Relaxed structures from a DFT study of H on O's site in NbO2 (I41/a)

They can include metastable forms and reference structures, such as a clean host or a free molecule. Learned potentials proposed many of the starting structures, and made any amorphous part.

A periodic cell (HNb32O63, charge +3), relaxed in r2SCAN with forces of up to 0.12 eV/Å left:
96
Lattice="-6.8629 -6.8629 -2.9952 -6.8629 6.8629 -2.9952 0 0 -11.981" pbc="T T T"
O -11.982 0.141 -16.546
O -10.638 -1.71 -15.07
O -7.045 -5.137 -15.024
O -7.064 1.743 -14.978
O -10.118 1.629 -14.897
O -6.781 5.135 -14.919
Nb -8.708 -1.722 -14.785
Nb -5.159 4.991 -13.707
Nb -5.141 -1.519 -13.57
O -5.11 0.412 -13.566
Nb -8.595 1.89 -13.588
O -5.092 -3.592 -13.538
O -8.574 -0.17 -13.453
O -8.616 3.819 -13.48
O -8.584 -3.25 -13.394
Nb -11.954 -1.52 -13.4
O -12.013 0.406 -13.399
O -5.19 3.051 -13.286
Nb -5.266 -5.172 -12.249
Nb -1.891 -1.661 -12.163
Nb -8.476 -1.689 -12.146
O -7.199 -5.176 -11.962
O -6.511 -1.703 -11.959
O -7.227 1.661 -12.004
O -3.276 1.728 -12.002
O -6.487 5.192 -11.997
O -3.821 -1.666 -11.916
O -9.961 1.727 -11.915
Nb -8.44 5.183 -11.857
O -10.471 -1.686 -11.83
Nb -5.303 1.682 -11.729
O -5.058 -3.81 -10.701
Nb -1.714 1.596 -10.636
O -8.497 3.598 -10.604
O -1.773 -0.33 -10.463
O -12.046 0.34 -10.504
O -5.141 3.271 -10.459
O -8.449 -3.034 -10.404
O -8.465 -0.361 -10.416
O -5.182 0.144 -10.402
Nb -8.551 -5.056 -10.338
Nb -5.201 -1.868 -10.265
Nb -8.547 1.65 -10.289
Nb -4.995 1.717 -9.128
Nb -5.03 -4.817 -9.012
O -3.607 -1.766 -9.002
O -10.708 -1.69 -8.987
Nb -8.825 -1.712 -8.966
Nb -12.171 1.452 -8.951
O -6.672 5.162 -9.006
O -7.023 -5.032 -8.914
H -6.615 -1.698 -8.918
O -10.089 1.584 -8.933
O -7.019 1.66 -8.873
O -3.05 1.73 -8.908
Nb -5.155 -1.887 -7.65
Nb -5.215 5.01 -7.661
Nb -8.563 1.843 -7.613
O -8.504 -3.015 -7.544
O -8.504 -0.379 -7.533
O -12.074 0.225 -7.453
O -5.102 0.219 -7.532
O -5.192 3.086 -7.465
O -8.571 3.756 -7.48
O -1.669 -0.187 -7.436
O -5.013 -3.839 -7.247
Nb -1.859 -1.768 -6.165
O -10.45 -1.74 -6.117
O -6.56 5.209 -6.058
O -7.228 -5.076 -6.003
O -6.508 -1.675 -6.041
O -3.774 -1.703 -5.952
Nb -5.28 1.443 -6.047
O -9.916 1.615 -6.041
O -7.227 1.649 -5.97
O -3.24 1.829 -6.002
Nb -8.486 -1.653 -5.895
Nb -11.855 1.703 -5.865
Nb -8.515 5.174 -5.869
O -5.24 3.051 -4.739
O -1.723 -0.293 -4.572
Nb -1.724 1.605 -4.627
O -8.658 3.631 -4.577
O -5.161 -3.782 -4.514
O -8.556 -3.075 -4.534
O -8.584 -0.311 -4.487
O -5.143 0.347 -4.47
Nb -5.182 -1.846 -4.369
Nb -8.599 -5.059 -4.309
Nb -8.613 1.691 -4.309
Nb -5.24 4.988 -4.321
O -3.645 -1.659 -3.134
O -6.689 -1.682 -3.04
O -3.11 1.867 -3.046
Nb -5.042 2.035 -2.995
O -1.756 -0.129 -1.626

A periodic cell (HNb32O63, charge +3, atomic moments summing to 1.9 μB), relaxed in r2SCAN with forces of up to 0.36 eV/Å left:
96
Lattice="-6.8629 -6.8629 -2.9952 -6.8629 6.8629 -2.9952 0 0 -11.981" pbc="T T T"
O -11.993 0.14 -16.553
O -10.63 -1.71 -15.058
O -7.054 -5.14 -15.015
O -7.064 1.77 -14.996
O -10.125 1.638 -14.884
O -6.776 5.124 -14.906
Nb -8.703 -1.723 -14.803
Nb -5.15 4.983 -13.693
Nb -5.146 -1.523 -13.582
O -5.126 0.409 -13.563
Nb -8.598 1.882 -13.585
O -5.13 -3.596 -13.523
O -8.577 -0.182 -13.452
O -8.613 3.806 -13.487
O -8.575 -3.247 -13.411
Nb -11.963 -1.523 -13.381
O -12.032 0.402 -13.408
O -5.164 3.032 -13.282
Nb -5.243 -5.184 -12.244
Nb -1.876 -1.671 -12.163
Nb -8.448 -1.696 -12.148
O -7.203 -5.161 -11.967
O -7.23 1.653 -12.015
O -3.279 1.708 -11.994
O -6.477 5.182 -12.008
O -10.457 -1.678 -11.857
O -6.497 -1.708 -11.945
O -3.816 -1.682 -11.926
O -9.967 1.759 -11.915
Nb -8.43 5.167 -11.842
Nb -5.309 1.674 -11.722
O -5.095 -3.832 -10.684
Nb -1.718 1.579 -10.634
O -8.447 3.596 -10.562
O -1.767 -0.336 -10.454
O -12.065 0.353 -10.48
O -5.152 3.266 -10.481
Nb -8.556 -5.054 -10.416
O -8.457 -3.028 -10.397
O -8.43 -0.37 -10.425
O -5.17 0.144 -10.395
Nb -5.189 -1.88 -10.254
Nb -8.564 1.639 -10.312
Nb -5.025 1.726 -9.116
Nb -5.065 -4.839 -8.985
O -3.587 -1.782 -9.014
O -10.696 -1.667 -8.978
Nb -8.815 -1.687 -8.96
O -6.665 5.154 -8.981
O -7.081 -5.013 -8.931
H -6.602 -1.684 -8.919
Nb -12.134 1.501 -8.898
O -10.087 1.553 -8.949
O -7.018 1.685 -8.877
O -3.055 1.769 -8.92
Nb -5.141 -1.881 -7.662
Nb -5.186 5.077 -7.661
O -8.494 -3.024 -7.562
Nb -8.562 1.829 -7.615
O -8.49 -0.374 -7.517
O -5.094 0.217 -7.537
O -8.586 3.746 -7.488
O -1.633 -0.187 -7.448
O -12.093 0.212 -7.433
O -5.158 3.108 -7.444
O -5.029 -3.835 -7.24
Nb -1.855 -1.751 -6.164
O -10.445 -1.758 -6.115
O -6.508 -1.695 -6.058
Nb -5.271 1.504 -6.085
O -6.551 5.182 -6.053
O -7.239 -5.111 -6.011
O -3.771 -1.704 -5.955
O -9.923 1.628 -6.048
O -7.216 1.631 -5.976
O -3.166 1.751 -6.009
Nb -8.479 -1.683 -5.9
Nb -11.855 1.707 -5.872
Nb -8.492 5.162 -5.88
O -5.187 3.046 -4.734
O -1.703 -0.297 -4.572
Nb -1.722 1.616 -4.558
O -8.662 3.623 -4.586
O -5.17 -3.763 -4.52
O -8.543 -3.098 -4.528
O -8.585 -0.311 -4.516
O -5.136 0.362 -4.494
Nb -5.17 -1.783 -4.376
Nb -8.607 -5.081 -4.301
Nb -8.625 1.68 -4.313
Nb -5.227 4.992 -4.316
O -6.687 -1.665 -3.063
O -3.642 -1.659 -3.116
O -3.099 1.873 -3.054
Nb -5.057 2.02 -2.995
O -1.761 -0.147 -1.636

A periodic cell (HNb32O63, charge +2, atomic moments summing to 0.9 μB), relaxed in r2SCAN with forces of up to 0.12 eV/Å left:
96
Lattice="-6.8629 -6.8629 -2.9952 -6.8629 6.8629 -2.9952 0 0 -11.981" pbc="T T T"
O -11.984 0.135 -16.554
O -10.639 -1.711 -15.076
O -7.052 -5.136 -15.011
O -7.074 1.765 -14.983
O -10.127 1.633 -14.895
O -6.784 5.137 -14.92
Nb -8.713 -1.719 -14.786
Nb -5.161 4.985 -13.707
Nb -5.15 -1.523 -13.578
O -5.125 0.409 -13.569
Nb -8.602 1.89 -13.585
O -5.1 -3.593 -13.546
O -8.575 -0.169 -13.454
O -8.623 3.818 -13.495
O -8.587 -3.251 -13.407
Nb -11.952 -1.525 -13.397
O -12.003 0.404 -13.41
O -5.185 3.044 -13.284
Nb -5.273 -5.175 -12.257
Nb -1.891 -1.663 -12.168
Nb -8.472 -1.695 -12.149
O -7.2 -5.157 -11.958
O -6.509 -1.711 -11.963
O -7.231 1.663 -12.009
O -3.281 1.714 -11.995
O -6.479 5.184 -11.998
O -3.822 -1.663 -11.926
O -9.943 1.756 -11.896
O -10.464 -1.685 -11.827
Nb -8.438 5.168 -11.843
Nb -5.306 1.681 -11.725
O -5.064 -3.811 -10.712
Nb -1.72 1.584 -10.615
O -1.772 -0.337 -10.459
O -12.045 0.335 -10.509
O -5.139 3.27 -10.466
O -8.443 3.608 -10.541
O -8.442 -3.023 -10.399
O -8.429 -0.37 -10.413
O -5.188 0.139 -10.402
Nb -8.551 -5.052 -10.306
Nb -5.196 -1.873 -10.267
Nb -8.551 1.647 -10.299
Nb -4.997 1.714 -9.124
Nb -5.044 -4.821 -9.022
O -3.601 -1.775 -9.004
O -10.708 -1.684 -8.987
Nb -8.819 -1.697 -8.969
Nb -12.166 1.461 -8.959
O -6.663 5.173 -9.009
O -7.008 -5.019 -8.894
H -6.608 -1.698 -8.923
O -10.083 1.558 -8.932
O -7.016 1.672 -8.869
O -3.055 1.747 -8.894
Nb -5.155 -1.892 -7.657
Nb -5.211 5.024 -7.663
Nb -8.557 1.845 -7.616
O -8.495 -3.014 -7.547
O -8.5 -0.38 -7.521
O -1.627 -0.179 -7.482
O -5.121 0.212 -7.538
O -5.197 3.088 -7.46
O -8.582 3.762 -7.502
O -12.083 0.223 -7.449
O -5.008 -3.841 -7.243
Nb -1.865 -1.725 -6.166
O -10.45 -1.75 -6.118
Nb -5.283 1.455 -6.057
O -6.559 5.199 -6.058
O -7.227 -5.095 -5.983
O -6.511 -1.695 -6.045
O -3.781 -1.689 -5.957
O -9.919 1.627 -6.045
O -7.239 1.643 -5.969
O -3.256 1.782 -5.993
Nb -8.485 -1.669 -5.896
Nb -11.856 1.699 -5.874
Nb -8.511 5.176 -5.884
O -5.238 3.051 -4.741
O -1.707 -0.295 -4.563
Nb -1.724 1.634 -4.625
O -8.669 3.633 -4.58
O -5.162 -3.778 -4.515
O -8.558 -3.084 -4.524
O -8.586 -0.311 -4.497
O -5.165 0.347 -4.469
Nb -5.184 -1.834 -4.371
Nb -8.602 -5.069 -4.298
Nb -8.623 1.689 -4.308
Nb -5.239 4.991 -4.32
O -3.648 -1.659 -3.13
O -6.696 -1.681 -3.048
O -3.115 1.877 -3.037
Nb -5.045 2.029 -2.997
O -1.765 -0.134 -1.635

A periodic cell (HNb32O63, charge +5), relaxed in r2SCAN with forces of up to 0.14 eV/Å left:
96
Lattice="-6.8629 -6.8629 -2.9952 -6.8629 6.8629 -2.9952 0 0 -11.981" pbc="T T T"
O -12.006 0.132 -16.485
O -10.612 -1.752 -15.028
O -7.097 1.692 -15.043
O -10.122 1.648 -14.887
Nb -8.673 -1.701 -14.79
O -6.714 5.071 -14.832
Nb -8.548 -5.163 -13.68
Nb -5.138 -1.635 -13.575
Nb -8.584 1.839 -13.63
Nb -5.128 5.011 -13.619
O -5.167 -3.599 -13.453
O -5.152 0.383 -13.467
O -5.17 3.006 -13.462
O -8.607 3.814 -13.455
O -8.487 -3.214 -13.388
Nb -11.949 -1.504 -13.372
O -8.565 -0.162 -13.422
O -11.997 0.411 -13.425
Nb -5.274 -5.184 -12.188
Nb -1.841 -1.671 -12.174
Nb -8.448 -1.679 -12.109
Nb -8.441 5.254 -12.066
O -7.194 1.716 -12.017
O -3.25 1.747 -12.028
O -9.991 1.793 -11.973
O -7.219 -5.222 -11.937
O -10.46 -1.663 -11.867
O -6.497 -1.651 -11.916
O -3.771 -1.636 -11.929
O -6.476 5.164 -11.937
Nb -5.288 1.736 -11.705
O -5.092 -3.771 -10.689
Nb -12.06 -1.513 -10.677
O -8.518 3.741 -10.706
O -1.644 -0.276 -10.526
O -12.083 0.448 -10.487
O -5.097 3.206 -10.475
O -8.557 -3.122 -10.421
O -8.504 -0.329 -10.399
O -5.151 0.289 -10.428
Nb -5.162 -1.813 -10.293
Nb -8.59 1.748 -10.317
Nb -8.841 -1.765 -9.072
O -3.041 1.716 -9.054
O -6.979 1.77 -9.084
O -6.659 5.136 -9.056
O -7.073 -5.053 -9.033
Nb -5.059 -4.759 -8.971
O -10.72 -1.654 -8.959
H -6.614 -1.678 -8.977
O -10.153 1.563 -8.999
Nb -8.692 4.798 -9.013
O -3.585 -1.673 -8.95
Nb -4.997 1.767 -8.8
Nb -5.152 -1.831 -7.673
Nb -8.536 1.76 -7.696
O -8.527 -3.005 -7.548
O -8.518 -0.369 -7.549
O -5.179 0.204 -7.488
O -1.723 -0.384 -7.424
O -12.119 0.205 -7.393
Nb -1.757 1.602 -7.384
O -5.159 3.301 -7.413
O -8.52 3.738 -7.343
O -5.104 -3.794 -7.245
Nb -5.272 1.728 -6.164
O -7.223 -5.103 -6.053
O -10.543 -1.789 -6.059
O -9.938 1.653 -6.124
O -6.523 5.215 -6.054
O -3.73 -1.758 -6
Nb -8.43 -1.67 -6.005
O -6.513 -1.697 -5.997
O -7.221 1.651 -5.96
Nb -11.86 1.699 -5.853
O -3.239 1.761 -5.892
Nb -5.263 -5.23 -5.774
Nb -8.458 5.17 -5.811
O -8.596 -3.03 -4.558
O -1.698 -0.405 -4.595
Nb -1.684 1.499 -4.647
O -5.13 -3.71 -4.49
O -8.673 -0.354 -4.541
O -5.126 0.32 -4.465
O -8.685 3.616 -4.541
Nb -8.583 -5.007 -4.369
Nb -5.127 -1.701 -4.361
Nb -8.643 1.651 -4.386
O -5.24 3.082 -4.447
Nb -5.272 5.052 -4.358
O -7.022 -5.072 -3.112
O -6.672 -1.654 -3.072
O -3.622 -1.64 -3.051
O -3.084 1.786 -3.085
Nb -5.017 1.671 -2.994
O -1.729 -0.12 -1.569

A periodic cell (HNb32O63, charge +4, atomic moments summing to 0.9 μB), relaxed in r2SCAN with forces of up to 0.12 eV/Å left:
96
Lattice="-6.8629 -6.8629 -2.9952 -6.8629 6.8629 -2.9952 0 0 -11.981" pbc="T T T"
O -12.043 0.124 -16.495
O -10.628 -1.727 -15.025
O -7.05 1.601 -15.017
O -10.12 1.655 -14.925
Nb -8.669 -1.697 -14.79
O -6.696 5.061 -14.803
Nb -8.562 -5.153 -13.69
Nb -5.127 -1.599 -13.647
Nb -8.584 1.811 -13.637
Nb -5.11 4.91 -13.603
O -5.173 -3.641 -13.517
O -5.167 2.959 -13.49
O -8.562 -3.213 -13.367
Nb -11.948 -1.481 -13.361
O -8.594 -0.166 -13.387
O -12.028 0.449 -13.429
O -8.59 3.78 -13.446
O -5.099 0.366 -13.231
Nb -5.25 -5.183 -12.226
Nb -1.823 -1.696 -12.159
Nb -8.422 -1.686 -12.091
Nb -8.432 5.234 -12.09
O -7.215 -5.197 -11.965
O -7.217 1.724 -11.998
O -10.02 1.81 -11.975
O -3.262 1.782 -11.996
O -6.495 -1.672 -11.924
O -3.741 -1.699 -11.938
O -10.458 -1.623 -11.87
O -6.479 5.16 -11.933
Nb -5.317 1.764 -11.692
O -5.121 -3.781 -10.697
Nb -12.05 -1.469 -10.672
O -8.529 3.735 -10.706
O -1.682 -0.269 -10.519
O -12.111 0.476 -10.494
O -8.53 -3.114 -10.428
O -8.507 -0.33 -10.387
O -5.151 0.277 -10.414
O -5.076 3.272 -10.441
Nb -5.145 -1.813 -10.304
Nb -8.617 1.746 -10.306
Nb -8.845 -1.774 -9.062
O -6.996 1.768 -9.057
O -7.143 -5.029 -8.99
Nb -5.072 -4.753 -8.974
O -10.72 -1.672 -8.957
H -6.598 -1.677 -8.973
O -10.189 1.568 -8.999
O -3.026 1.695 -8.978
Nb -8.687 4.775 -9.011
O -6.651 5.146 -9.04
O -3.575 -1.672 -8.938
Nb -5.016 1.786 -8.903
Nb -5.143 -1.819 -7.666
Nb -8.563 1.753 -7.705
O -8.521 -0.377 -7.558
O -8.549 -3.015 -7.538
O -5.162 0.249 -7.501
O -5.117 3.305 -7.463
O -1.682 -0.39 -7.435
O -12.152 0.169 -7.421
Nb -1.702 1.578 -7.444
O -8.495 3.726 -7.344
O -5.135 -3.788 -7.249
Nb -5.285 1.768 -6.2
O -7.259 -5.093 -6.05
O -10.559 -1.776 -6.059
O -9.93 1.638 -6.096
O -6.5 5.178 -6.065
O -3.707 -1.786 -6.002
Nb -8.426 -1.685 -5.996
O -6.52 -1.691 -5.994
O -7.201 1.651 -5.996
O -3.135 1.786 -6.01
Nb -11.853 1.659 -5.894
Nb -8.442 5.151 -5.796
Nb -5.273 -5.199 -5.723
O -5.036 0.365 -4.696
O -8.626 -3.044 -4.56
O -1.69 -0.397 -4.582
Nb -1.714 1.492 -4.567
O -5.162 -3.703 -4.453
O -8.675 -0.354 -4.55
O -5.201 3.01 -4.462
O -8.606 3.587 -4.541
Nb -8.615 -5.02 -4.353
Nb -8.608 1.638 -4.372
Nb -5.284 4.945 -4.357
Nb -5.12 -1.611 -4.305
O -7.053 -5.093 -3.083
O -6.732 -1.685 -3.079
O -3.551 -1.703 -3.058
O -3.105 1.712 -3.07
Nb -5.051 1.354 -2.963
O -1.714 -0.135 -1.547

A periodic cell (HNb32O63, charge +7), relaxed in r2SCAN with forces of up to 0.13 eV/Å left:
96
Lattice="-6.8629 -6.8629 -2.9952 -6.8629 6.8629 -2.9952 0 0 -11.981" pbc="T T T"
Nb -11.766 -1.849 -16.46
O -11.981 0.105 -16.477
Nb -11.916 1.706 -15.22
O -7.043 -5.081 -15.048
O -7.308 1.701 -15.007
O -10.525 -1.784 -14.931
Nb -8.44 -1.721 -14.81
O -9.953 1.663 -14.78
O -6.549 5.045 -14.719
Nb -8.545 -5.122 -13.721
O -8.563 -0.157 -13.551
O -8.602 3.707 -13.57
O -5.204 -3.562 -13.532
O -5.201 0.39 -13.494
O -5.19 3.001 -13.467
O -8.555 -3.223 -13.357
Nb -5.298 -1.636 -13.4
Nb -11.964 -1.471 -13.379
O -12.026 0.451 -13.435
Nb -8.638 1.759 -13.201
Nb -8.4 5.165 -12.212
Nb -8.411 -1.663 -12.133
Nb -1.723 -1.678 -12.13
O -3.222 1.775 -12.09
O -7.137 -5.171 -12.001
O -10.434 -1.605 -11.965
O -3.739 -1.644 -11.991
O -7.119 1.674 -11.95
O -6.452 5.113 -11.959
O -10.119 1.789 -11.901
O -6.463 -1.595 -11.738
Nb -5.154 1.738 -11.694
O -5.079 -3.779 -10.676
Nb -12.006 -1.509 -10.706
O -8.489 3.744 -10.707
O -8.531 -3.095 -10.475
O -1.671 -0.225 -10.509
O -12.107 0.448 -10.485
O -8.555 -0.334 -10.395
O -5.05 0.288 -10.403
O -5.087 3.218 -10.445
Nb -5.066 -1.821 -10.262
Nb -8.594 1.712 -10.316
Nb -8.912 -1.822 -9.082
O -7.245 -5.06 -8.989
Nb -5.273 -4.759 -8.965
O -10.777 -1.686 -8.951
H -6.542 -1.636 -8.976
O -10.165 1.588 -8.967
O -6.97 1.715 -9.032
O -3.011 1.71 -8.961
Nb -8.607 4.768 -9.031
O -6.651 5.156 -9.028
O -3.514 -1.718 -8.901
Nb -5.017 1.774 -8.85
Nb -5.119 -1.822 -7.665
Nb -8.531 1.77 -7.724
O -8.541 -0.381 -7.591
Nb -1.617 1.533 -7.593
O -8.592 -3.004 -7.53
O -1.619 -0.4 -7.509
O -5.112 0.241 -7.462
O -12.182 0.177 -7.407
O -5.121 3.268 -7.409
O -8.576 3.766 -7.339
O -5.153 -3.787 -7.244
O -9.918 1.604 -6.224
O -6.535 5.179 -6.161
O -7.249 -5.103 -6.13
O -10.703 -1.797 -6.063
Nb -5.304 1.728 -6.127
O -3.035 1.718 -6.06
O -3.686 -1.721 -6.011
Nb -8.386 -1.628 -6.033
O -6.494 -1.637 -5.985
O -7.228 1.672 -6.012
Nb -5.245 -5.225 -5.767
Nb -11.875 1.685 -5.837
Nb -8.49 5.176 -5.764
O -8.589 -3.013 -4.599
O -8.706 -0.351 -4.554
O -5.139 -3.693 -4.482
O -1.764 -0.389 -4.53
O -5.104 0.374 -4.486
Nb -8.915 1.669 -4.488
O -5.24 3.078 -4.473
O -8.734 3.591 -4.529
Nb -5.543 5.064 -4.451
Nb -8.57 -4.995 -4.433
Nb -4.955 -1.7 -4.441
Nb -1.89 1.511 -4.442
O -6.504 -1.604 -3.198
O -3.19 1.784 -3.067
Nb -5.387 1.689 -2.977
O -3.73 -1.633 -2.94
O -1.736 -0.098 -1.578

A periodic cell (HNb32O63, charge +6, atomic moments summing to 0.9 μB), relaxed in r2SCAN with forces of up to 0.14 eV/Å left:
96
Lattice="-6.8629 -6.8629 -2.9952 -6.8629 6.8629 -2.9952 0 0 -11.981" pbc="T T T"
O -12.018 0.137 -16.503
O -7.097 1.689 -15.054
O -10.606 -1.742 -15.028
O -10.115 1.647 -14.871
Nb -8.658 -1.699 -14.797
O -6.701 5.06 -14.814
Nb -8.553 -5.161 -13.687
Nb -5.131 -1.634 -13.578
Nb -8.572 1.834 -13.626
Nb -5.11 5.016 -13.614
O -5.171 -3.596 -13.454
O -5.149 0.385 -13.468
O -5.164 3.006 -13.466
O -8.607 3.805 -13.453
O -8.501 -3.213 -13.387
Nb -11.945 -1.501 -13.376
O -8.574 -0.163 -13.417
O -12.017 0.42 -13.422
Nb -5.232 -5.182 -12.199
Nb -1.823 -1.673 -12.174
Nb -8.431 -1.679 -12.111
Nb -8.433 5.242 -12.075
O -7.208 -5.211 -11.96
O -7.201 1.714 -12.018
O -3.253 1.747 -12.028
O -10.003 1.81 -11.973
O -10.452 -1.666 -11.882
O -6.484 -1.641 -11.914
O -3.758 -1.642 -11.939
O -6.47 5.158 -11.942
Nb -5.288 1.736 -11.714
O -5.112 -3.772 -10.691
Nb -12.047 -1.525 -10.688
O -8.523 3.743 -10.692
O -1.652 -0.272 -10.521
O -12.088 0.449 -10.497
O -5.09 3.2 -10.478
O -8.534 -3.116 -10.431
O -8.509 -0.332 -10.401
O -5.138 0.298 -10.429
Nb -5.148 -1.81 -10.296
Nb -8.594 1.735 -10.327
Nb -8.843 -1.773 -9.071
O -6.983 1.77 -9.097
O -6.65 5.128 -9.055
O -7.133 -5.037 -9.002
Nb -5.065 -4.77 -8.981
O -10.721 -1.652 -8.962
H -6.603 -1.676 -8.979
O -10.149 1.568 -9
O -3.04 1.717 -9.012
Nb -8.686 4.807 -9.012
O -3.577 -1.665 -8.943
Nb -5.026 1.772 -8.806
Nb -5.145 -1.829 -7.675
Nb -8.533 1.742 -7.698
O -8.51 -0.371 -7.561
O -8.537 -3.01 -7.545
O -5.152 0.221 -7.482
Nb -1.712 1.598 -7.464
O -1.691 -0.378 -7.427
O -12.13 0.213 -7.397
O -5.142 3.286 -7.403
O -8.513 3.732 -7.357
O -5.116 -3.794 -7.254
O -7.238 -5.11 -6.059
O -10.552 -1.775 -6.069
O -9.935 1.656 -6.136
Nb -5.275 1.724 -6.138
O -6.515 5.214 -6.069
O -3.724 -1.752 -6.005
Nb -8.427 -1.678 -6.001
O -6.51 -1.679 -6.005
O -7.209 1.65 -5.967
O -3.154 1.752 -5.979
Nb -11.859 1.706 -5.861
Nb -5.248 -5.238 -5.797
Nb -8.453 5.161 -5.811
O -8.595 -3.036 -4.565
O -1.695 -0.395 -4.596
O -8.68 -0.348 -4.551
Nb -1.692 1.503 -4.583
O -5.14 -3.715 -4.507
O -5.092 0.324 -4.474
O -5.202 3.082 -4.455
O -8.679 3.609 -4.544
Nb -8.591 -5.016 -4.36
Nb -5.119 -1.712 -4.369
Nb -8.655 1.65 -4.396
Nb -5.285 5.064 -4.372
O -7.031 -5.07 -3.1
O -6.666 -1.642 -3.088
O -3.617 -1.645 -3.053
O -3.08 1.783 -3.091
Nb -5.041 1.672 -2.993
O -1.722 -0.123 -1.579
